Calculated properties

* SnIn$_3$Ag$_3$Sb (space group Pm), -2.4% biaxial strain parallel to (010): r2SCAN maximum distance from Sb to its first-shell neighbors 2.950 Å, strain along the (010) plane normal 3.376 %
* NbHf$_2$CN$_2$ (space group I4mm): MACE-MPA-0 (machine-learned potential) volume per atom 11.7 A^3/atom
* Hf4SSeTe6, sheet, on the lattice of Mo4SSeTe6: PBE+D3(BJ) density of electronic states g(E) within roughly 0.2 eV on either side of the Fermi level 0.424 states/eV per atom
* Ga4As3P (space group P-43m): HSE03 computed energy band gap 1.54 eV; vs lab value: Ga4As3P (alloy, F-43m): band gap 1.72 eV (film, photoluminescence)
* cobalt triantimonide skutterudite: PW91 computed min. direct gap 0.173 eV; vs lab value: band gap 0.04 eV (skutterudite, single crystal, Shubnikov-de Haas)
* Al$_2$YScO$_6$ (space group I-42m): GW (G0W0@PBE) computed energy band gap 5.10 eV
* rock-salt tantalum(IV) carbide: r2SCAN bulk modulus B 340 GPa; vs lab value: bulk modulus 330 GPa
* lithium metaniobate (space group Pna2$_1$): PBEsol volume per atom 10.5 A^3/atom; vs lab value: LiNbO3 (R3c): volume 10.62 Å³/atom (diffraction)
* Sn$_2$Fe$_3$Mo$_3$ (space group Amm2), uniaxially strained by -2.4% along [001]: PBEsol computed energy band gap 0.00 eV
* SnGeSi4 (space group Cm), +0.8% uniaxial strain along [100]: r2SCAN energy difference ΔE with respect to the unstrained lattice 0.760 meV per atom, uniaxial stress σ (positive in tension) 1.288 GPa
* AlGaIn2O6 (space group P-6m2): PBEsol+D3 (remark: without LO-TO splitting) highest Γ-point phonon frequency 735 cm-1
* Sc$_2$RuLi (space group Fm-3m): r2SCAN density of electronic states g(E) within roughly 0.2 eV on either side of the Fermi level 0.683 states/eV per atom, average band velocity magnitude at E$_F$ 4.110 10⁵ m/s
* InGaS2, sheet: PBE (remark: doubtful) electron affinity (EA) 4.76 eV
* Co$_3$Rh (space group P-6m2): PET-OMat-S (machine-learned potential) volume per atom 11.8 A^3/atom
* AgIn (space group P4/mmm): PBE density of electronic states g(E) within roughly 0.2 eV on either side of the Fermi level 0.361 states/eV per atom, average band velocity magnitude at E$_F$ 11.75 10⁵ m/s
* TiZrSi$_2$ (space group Pmmm): PBEsol bulk modulus B 134 GPa